Calculations on In4BiS3 (I4/mmm) with DFT (PBEsol) yield a theoretical band-gap energy of 0.00 eV.

Calculations on Mn2Pd3Ag4Au2 (C2/m) (magnetic ordering: ferromagnetic) with DFT (PBEsol) yield an average DOS within approximately ±0.4 eV of the Fermi level of 0.386 states/eV per atom, a spin polarization P close to the Fermi level of -26.04 % and a maximum spin magnetic moment on a single atom of 4.036 μ_B.

Measurements on BaSnO3 (Pm-3m) at ambient pressure find a Poisson's ratio of 0.22 (ceramic, 298 K, 95% dense, derived from measured E and G). Measurements on BaSnO3 (cubic, Pm-3m) at ambient pressure find a shear modulus of 99.9 GPa (ceramic) and a Young's modulus of 244 GPa (ceramic, 298 K, about 95% dense). Calculations on cubic barium stannate (under 2 GPa pressure) with vdW-DF2 yield a Voigt–Reuss–Hill shear modulus of 85.84 GPa, a VRH Young's modulus of 210.4 GPa, a C11 of 237.8 GPa, a C12 of 72.56 GPa, a C44 of 88.03 GPa and a Poisson's ratio (Hill) of 0.225.

With PBEsol+DMFT, we obtain for TiNi2Pt (P4/mmm) (+3% biaxial strain in the (001) plane) a largest persistent d-electron local moment in the paramagnet of 0.100 μ_B, a largest unscreened (instantaneous) d-shell local moment of 1.593 μ_B and a quasiparticle mass enhancement of 1.244.

Calculations on Ca2CdO3 (P-3m1) with WC yield a conduction-band effective mass of 0.38 m0.

Calculations on TiNbCo2Cu (Cmmm) with HISS (remark: doubtful: it includes the strain energy of another functional's geometry) yield a ΔE vs. Pmc21 order of 9.341 meV/atom.

With r2SCAN meta-GGA, we obtain for EuCuSH (P4/nmm) a magnetic moment of 1.75 Bohr magnetons per atom.

With vdW-DF, we obtain for CrN2 (chromium dinitride) (P-6m2) a Voigt–Reuss–Hill shear modulus of 220.2 GPa, a VRH Young's modulus of 531.8 GPa, a C11 of 485.0 GPa, a C12 of 153.1 GPa and a C13 of 128.7 GPa.

With PET-OMat-S (machine-learned potential), we obtain for MgTiCuGa (Pmmm) a bulk modulus of 89 GPa.

Calculations on CoFe7 (Fm-3m) with optB86b-vdW (remark: doubtful: it includes the strain energy of another functional's geometry) yield an E_f of 0.17 eV per atom.

With HSE06 hybrid DFT, we obtain for UAgP2 (I4/mmm) a magnetic moment of 0.51 Bohr magnetons per atom.

Calculations on LaNiSnSi (Cmcm) with TASK yield an average DOS within approximately ±0.2 eV of the Fermi level of 0.355 states/eV per atom.

With DFT (PBEsol), we obtain for Nb8Pd (Fmmm) (remark: without LO-TO splitting) a highest-frequency Γ mode without LO–TO splitting of 215 cm-1.

Calculations on Y2PdAu3Ga4 (P-4m2) (at the lattice parameters of Y2PdCu3Ga4) with r2SCAN meta-GGA yield an average DOS within approximately ±0.2 eV of the Fermi level of 0.414 states/eV per atom.

In the lab, VO (face-centred cubic, Fm-3m) shows a formation enthalpy of -431.8 kJ/mol (298 K). Calculations on VO (vanadium monoxide) (P4/nmm) with RPA@r²SCAN yield an E_f of -1.81 eV per atom.

With SevenNet-0 (machine-learned potential), we obtain for Tl2Ni3Se4 (Fmmm) (remark: doubtful: it relaxed to a cell whose proportions differ from the given one's by over 8%) an E_f of -0.33 eV per atom.

Calculations on ordered Hf0.5Zr0.5SiC2 (P3m1) with ωB97X yield a theoretical band-gap energy of 5.86 eV.

In the lab, Li3PO4 (Pnma) shows an optical gap of 8.16 eV (single crystal, 293 K, optical absorption edge at K = 100 cm-1). With evGW@r²SCAN, we obtain for beta-lithium phosphate a theoretical direct band gap of 10.34 eV.

With DFT (PBEsol), we obtain for MnCo2Pd9 (P4/mmm) (at the lattice parameters of MnCo2Ni9) an average DOS within approximately ±0.4 eV of the Fermi level of 1.128 states/eV per atom, a spin polarization P close to the Fermi level of -15.23 %, a Voigt–Reuss–Hill shear modulus of 203.7 GPa, a VRH Young's modulus of 554.5 GPa, a C11 of 818.3 GPa and a C12 of 611.2 GPa.

Calculations on Sc4Sb3Se (Pmm2) with r2SCAN meta-GGA yield a lattice parameter along the a axis of 4.094 Å, a unit cell dimension b of 6.830 Å, a c-axis length of 7.110 Å, a ρ of 5.212 g/cm^3 and a mean distance to the closest neighbouring atom of 2.899 Å.

Calculations on Co4PtAl5 (P4/mmm) (-1.6% biaxial strain in the (001) plane) with DFT (PBEsol) yield a theoretical band-gap energy of 0.00 eV.

Calculations on Pt4Ag3Sn (I4/mmm) with r²SCAN+rVV10 yield a V/N of 16.3 Å³/atom.

With r2SCAN meta-GGA, we obtain for KNiSO4 (C2/m) a magnetic moment of 0.00 Bohr magnetons per atom.

With SOGGA11, we obtain for NaICl2 (P63/mmc) (remark: without LO-TO splitting) a highest-frequency Γ mode without LO–TO splitting of 294 cm-1.

With optB88-vdW, we obtain for Mg4Hg2STe5 (P3m1) (under 3 GPa pressure) an average DOS within approximately ±0.4 eV of the Fermi level of 0.333 states/eV per atom.

Calculations on ScCr2AlO6 (R3) (+0.8% uniaxial strain along [0001]) with PBEsol+DMFT yield a largest persistent d-electron local moment in the paramagnet of 2.914 μ_B and a largest unscreened (instantaneous) d-shell local moment of 3.059 μ_B.

Calculations on ZnWSe4 (P2/c) with DFT (PBEsol) yield a V/N of 21.8 Å³/atom.

Calculations on HfTiGe (P-62m) (+1% [11-20] uniaxial strain) with PET-MAD-S 1.6 (machine-learned potential) yield an E_strain of 0.922 meV/atom and a uniaxial stress σ (positive in tension) of 1.616 GPa.

With DFT (PBEsol), we obtain for NiAs-type BaO (P63/mmc) (-2% biaxial strain in the (10-10) plane) an E_strain of 7.195 meV/atom and an average in-plane normal stress (+ tensile, − compressive) of -2.804 GPa.

Calculations on Cs2BaCdAs2 (Pccm) with HSE06 hybrid DFT yield a V/N of 38.4 Å³/atom.

With DFT (PBEsol), we obtain for LiLaTi2O6 (Amm2) (remark: doubtful) a directionally averaged hole effective mass (harmonic mean) of 1.302 m0.

With r²SCAN+SOC, we obtain for Ba2PtNi3 (R-3m) (+2% [0001] uniaxial strain) a theoretical band-gap energy of 0.00 eV.